First-principles data

With DFT (LDA), we obtain for orthorhombic GeOZr3 (Cmcm) a density of states within about 0.2 eV of the Fermi level of 0.407 states/eV per atom.
With r2SCAN+D3(BJ), we obtain for rhombohedral MoNbS4 (R3m) (3 GPa) a lattice constant a of 3.225 Å, a lattice constant c of 34.90 Å, a density of 5.025 g/cm³, a mean distance to the nearest neighbour of 2.423 Å, a shortest distance from S to its first shell of neighbours of 2.405 Å and a longest distance from S to its first shell of neighbours of 2.443 Å.
With DFT-PBEsol, we obtain for orthorhombic H4PtSr (Immm) (shear strain of +1.12% between the [001] and [100] directions) a mean electron effective mass of 0.26 m_e.
With PET-OMat-S (machine-learned potential), we obtain for rhombohedral PbTe5Zn4 (R-3m) a formation energy of -0.21 eV/atom.
Calculations on MgZn5S6 (C222) (-3% uniaxial strain along [001]) with WC yield a theoretical band gap of 2.09 eV.
With DFT (LDA), we obtain for SrO2 (I4/mmm) a volume of 13.0 Å³/atom. Experimentally, SrO2 (I4/mmm) has a volume of 13.76 Å³/atom (diffraction).
Calculations on RbGaAsH (P63mc) with DFT (LDA) (remark: doubtful: it includes the strain energy of another functional's geometry) yield a formation energy of -0.42 eV/atom.
Calculations on 3R-CCl2Lu2 with HSE06+D3 yield a lattice constant a of 3.604 Å, a lattice constant c of 27.63 Å, a density of 6.937 g/cm³, a mean distance to the nearest neighbour of 2.551 Å, a shortest distance from Cl to its first shell of neighbours of 2.703 Å and a longest distance from Cl to its first shell of neighbours of 2.703 Å. When it is measured, a = 3.602, c = 27.16 Å (3-layer polytype, X-ray diffraction).